Simulation summary

- ordered NaTa0.5Nb0.5O3 [R-3]: PBE average volume per atom 12.2 Å³/atom
- ordered Sc0.4In0.4Al0.2N [C2/m], -0.75% uniaxial strain along [010]: r2SCAN average volume per atom 11.3 Å³/atom
- cubic perovskite BaZrO3: PBE average volume per atom 15.1 Å³/atom; vs expt.: volume 14.73 Å³/atom (diffraction)
- FeSb [P63/mmc]: PBEsol (remark: not the ground state) magnetic moment 0.57 μB per atom
- ordered Ge1.5Si1.5N4 [P-6], +3% biaxial strain in the (0001) plane, other dimensions held: PBEsol mean in-plane stress (negative in compression) 13.83 GPa
- CaSrAl7Ge [P4mm]: PET-OMat-S (machine-learned potential) (remark: without LO-TO splitting) highest optical phonon frequency at Γ 382 cm-1
- ordered Sn0.25Ge0.75S [Cmmm], on the lattice of SnGe3Se4: PBE ⟨d_NN⟩ 2.851 Å, mean S-site bond distance (CN = 6) 2.884 Å
- InGa2Al2P5 [R3m]: PET-OMat-S (machine-learned potential) enthalpy of formation -0.45 eV per atom
- ordered In0.75Al0.25N [Cm], -1.5% biaxial strain in the (001) plane: PBEsol average electron effective mass 0.08 m_0
- ordered InP0.2As0.4Sb0.4 [Imm2]: PBE enthalpy of formation -0.17 eV per atom
- wurtzite MgTe [P63mc], +2.4% biaxial strain in the (11-20) plane, other dimensions held: LDA mean in-plane stress (negative in compression) 1.797 GPa
- BaSr2O3 [P-3m1], -3% uniaxial strain along [0001]: PBEsol cell parameter a 3.740 Å, length of lattice vector c 8.857 Å, ρ_calc 5.582 g/cm^3, ⟨d_NN⟩ 2.599 Å, minimum first-shell coordination distance d_min of Ba 2.686 Å, largest Ba–ligand distance in the first coordination shell 2.686 Å
- HfMnZn [Ama2]: RPBE electronic DOS in a window of about ±0.4 eV centered on the Fermi energy 0.950 states/eV per atom, spin polarization near E_F -23.28 %, largest single-site spin moment (m_max) 2.722 μ_B
- 2H-GaP: PBEsol average electron effective mass 0.17 m_0; vs expt.: GaP (F-43m): electron mass 0.35 m_e (298 K)
- Ni5AuSn2 [Amm2], -1.5% uniaxial strain along [010]: PBE electronic DOS in a window of about ±0.2 eV centered on the Fermi energy 0.582 states/eV per atom
- ordered Sn0.5Si2Ge1.5C [Cm]: PBE+D3 electronic DOS in a window of about ±0.2 eV centered on the Fermi energy 0.055 states/eV per atom
- Sr3Hf2SnO9 [P4/mmm]: PBEsol m_h* (harmonic average over directions) 1.285 m_0
- Li2PbNBi [P4mm]: PBEsol ρ_calc 7.774 g/cm^3, ⟨d_NN⟩ 2.336 Å, cell parameter a 3.336 Å, length of lattice vector c 8.523 Å, mean N-site bond distance (CN = 4) 2.017 Å
- cubic CaTiO3 [Pm-3m], at 2.5 GPa: GW (G0W0 from PBEsol) calculated min. direct gap 4.149 eV; vs expt.: CaTiO3 (orthorhombic perovskite, Pnma) at ambient pressure: smallest direct gap 3.5 eV (Gamma-Gamma, approximate)
- SnMoS4 [P3m1]: SCAN (remark: doubtful: it includes the strain energy of another functional's geometry) enthalpy of formation -0.46 eV per atom
- Ga2InP2As [Imm2], -2.4% uniaxial strain along [100]: PBE0@PBE calculated min. direct gap 2.077 eV
- SiC [R-3m], -1.6% uniaxial strain along [11-20]: SevenNet-l3i5 (machine-learned potential) lowest zone-centre optic mode frequency (negative when imaginary) 229.4 cm-1
- B2AsSb [P-4m2], +2% biaxial strain in the (001) plane: WC average volume per atom 16.5 Å³/atom
- Bi2FeAlO6 [R3]: PBE (remark: doubtful) average electron effective mass 7.55 m_0
- TaNbC [P21/m]: WC (remark: doubtful: it includes the strain energy of another functional's geometry) enthalpy of formation -0.62 eV per atom
- La3AlGe [Pm-3m]: PBE ρ_calc 4.574 g/cm^3, ⟨d_NN⟩ 3.099 Å, cell parameter a 5.723 Å, mean Ge-site bond distance (CN = 6) 2.862 Å
- Zr2NbN3 [Cmmm]: TPSS (remark: doubtful: it includes the strain energy of another functional's geometry) energy relative to the ordered I4/mmm structure 5.529 meV per atom
- ordered PbS0.5Se0.5, atomically thin sheet, -0.75% biaxial strain in its plane: GLLB-SC calculated electronic band gap 2.29 eV
- NiPd [P-3m1]: EAM (force field) (remark: without LO-TO splitting) highest optical phonon frequency at Γ 267 cm-1
- Pb2HfSnO6 [I4mm]: SevenNet-0 (machine-learned potential) (remark: without LO-TO splitting) highest optical phonon frequency at Γ 759 cm-1
- Rb5NaSe3 [P-62m]: revPBE+D3(BJ) (remark: doubtful: it includes the strain energy of another functional's geometry) enthalpy of formation -0.93 eV per atom
- MgZn5O6 [Cm], -2.25% biaxial strain in the (001) plane, other dimensions held: PBE average electron effective mass 0.19 m_0